{"formula": "Mo3S5Se", "sg": "Cm, monoclinic", "xc": "PET-OMAD-S+D3(BJ) (machine-learned potential)", "remark": "without LO-TO splitting", "highest zone-center phonon [cm-1]": 455}
{"formula": "CoFe3NiPd", "sg": "Cm, monoclinic", "xc": "PET-OMat-S (machine-learned potential)", "remark": "without LO-TO splitting", "highest zone-center phonon [cm-1]": 263}
{"formula": "GeN6Si2Zn3", "sg": "P31m, trigonal", "xc": "PBE", "remark": "without LO-TO splitting", "highest zone-center phonon [cm-1]": 951}
{"formula": "TaNb3O8", "sg": "Cmmm", "xc": "SevenNet-l3i5 (machine-learned potential)", "remark": "without LO-TO splitting", "highest zone-center phonon [cm-1]": 606}
{"formula": "In3Ga2As5", "sg": "Imm2", "observed": "In0.6Ga0.4As (alloy, F-43m): highest zone-centre phonon 255 cm⁻¹ (far-infrared reflectivity)", "xc": "SevenNet-l3i5 (machine-learned potential)", "remark": "without LO-TO splitting", "highest zone-center phonon [cm-1]": 225}
{"formula": "N3Nb2Ti", "sg": "Cmcm, orthorhombic", "xc": "PET-OMAD-S (machine-learned potential)", "remark": "without LO-TO splitting", "highest zone-center phonon [cm-1]": 696}
{"formula": "ordered Mg0.25Cd0.25Zn0.5S", "sg": "P3m1, trigonal", "xc": "PET-MAD-S 1.6 (machine-learned potential)", "remark": "without LO-TO splitting", "highest zone-center phonon [cm-1]": 382}
{"formula": "ordered Ga0.5Al0.5Bi", "sg": "P3m1, trigonal", "xc": "optB88-vdW", "remark": "without LO-TO splitting", "highest zone-center phonon [cm-1]": 272}
{"formula": "AlGaInP3", "sg": "P3m1, trigonal", "xc": "MACE-MPA-0 (machine-learned potential)", "remark": "without LO-TO splitting", "highest zone-center phonon [cm-1]": 425}
{"formula": "ordered W0.5Mo0.5O2", "sg": "Cmmm, orthorhombic", "xc": "PET-OMAD-S (machine-learned potential)", "remark": "without LO-TO splitting", "highest zone-center phonon [cm-1]": 755}
{"formula": "N2OTi2", "sg": "Cmc21, orthorhombic", "xc": "PBEsol", "remark": "without LO-TO splitting", "highest zone-center phonon [cm-1]": 870}
{"formula": "ordered In0.2Ga0.4Al0.4P", "sg": "R3m, rhombohedral", "xc": "PET-OMat-S+D3(BJ) (machine-learned potential)", "remark": "without LO-TO splitting", "highest zone-center phonon [cm-1]": 469}
{"formula": "CoNiAl2", "sg": "P21", "xc": "EAM (force field)", "remark": "without LO-TO splitting", "highest zone-center phonon [cm-1]": 416}
{"formula": "Al2NbRu4Ti", "sg": "R-3m, rhombohedral", "xc": "PBEsol", "remark": "without LO-TO splitting", "highest zone-center phonon [cm-1]": 323}
{"formula": "Ta2MoCo", "sg": "Fm-3m", "xc": "MACE-MPA-0 (machine-learned potential)", "remark": "without LO-TO splitting", "highest zone-center phonon [cm-1]": 230}
{"formula": "ordered Cd0.25Zn0.75O", "sg": "Cm, monoclinic", "xc": "PBEsol", "remark": "without LO-TO splitting", "highest zone-center phonon [cm-1]": 535}
{"formula": "Hg5Se2Te3", "sg": "C2", "xc": "PBE", "remark": "without LO-TO splitting", "highest zone-center phonon [cm-1]": 151}
{"formula": "Al5P4As", "sg": "R3m", "xc": "PET-OMat-S (machine-learned potential)", "remark": "without LO-TO splitting", "highest zone-center phonon [cm-1]": 462}
{"formula": "ordered Hf0.5Ti0.5GeSi", "sg": "F222, orthorhombic", "xc": "PET-OMat-S (machine-learned potential)", "remark": "without LO-TO splitting", "highest zone-center phonon [cm-1]": 315}
{"formula": "TiCrO4", "sg": "Cmmm", "xc": "SevenNet-0 (machine-learned potential)", "remark": "without LO-TO splitting", "highest zone-center phonon [cm-1]": 661}
{"formula": "WGeSi", "sg": "I4mm", "xc": "PET-OMAD-S (machine-learned potential)", "remark": "without LO-TO splitting", "highest zone-center phonon [cm-1]": 355}
{"formula": "Zr2Rh2BiSb", "sg": "R3m", "xc": "PET-MAD-S 1.6 (machine-learned potential)", "remark": "without LO-TO splitting", "highest zone-center phonon [cm-1]": 216}
{"formula": "Al5Cu3Ru2", "sg": "C2/m, monoclinic", "xc": "PBEsol", "remark": "without LO-TO splitting", "highest zone-center phonon [cm-1]": 373}
{"formula": "InGaAlAs3", "sg": "P3m1", "xc": "PET-OMAD-S (machine-learned potential)", "remark": "without LO-TO splitting", "highest zone-center phonon [cm-1]": 352}
{"formula": "copper gallium sulfide", "sg": "P3m1, trigonal", "observed": "CuGaS2 (chalcopyrite, I-42d): highest zone-centre phonon 372 cm⁻¹ (Raman spectroscopy)", "xc": "PBEsol", "remark": "without LO-TO splitting", "highest zone-center phonon [cm-1]": 384}
{"formula": "Co2FePd2", "sg": "C2/m, monoclinic", "xc": "EAM (force field)", "remark": "without LO-TO splitting", "highest zone-center phonon [cm-1]": 256}
{"formula": "ordered CrAs0.5Sb0.5", "sg": "Pmn21, orthorhombic", "xc": "PET-OMat-S (machine-learned potential)", "remark": "without LO-TO splitting", "highest zone-center phonon [cm-1]": 263}
{"formula": "Co3LiNa2O6", "sg": "C2/m, monoclinic", "xc": "PET-OMAD-S (machine-learned potential)", "remark": "without LO-TO splitting", "highest zone-center phonon [cm-1]": 599}
{"formula": "ordered Ga0.4Al0.6P0.2Sb0.8", "sg": "R3m, rhombohedral", "xc": "PET-OMat-S (machine-learned potential)", "remark": "without LO-TO splitting", "highest zone-center phonon [cm-1]": 408}
{"formula": "O4RuW", "sg": "Cmmm, orthorhombic", "xc": "PET-OMAD-S (machine-learned potential)", "remark": "without LO-TO splitting", "highest zone-center phonon [cm-1]": 754}
{"formula": "Al2InO6Sc", "sg": "P-3m1, trigonal", "xc": "PBEsol", "remark": "without LO-TO splitting", "highest zone-center phonon [cm-1]": 774}
{"formula": "ordered InP0.5Sb0.5", "sg": "R3m, rhombohedral", "xc": "PBEsol", "remark": "without LO-TO splitting", "highest zone-center phonon [cm-1]": 293}